{"compound": "SnS2", "space_group": "P-3", "expt.": "SnS2 (P-3m1): formation enthalpy = -150 kJ/mol (298 K, thermochemical tables)", "method": "r²SCAN+rVV10", "E_form [eV/atom]": -0.5}
{"compound": "ThPbO4", "space_group": "No. 14", "method": "HSE06+D3", "E_form [eV/atom]": -2.4}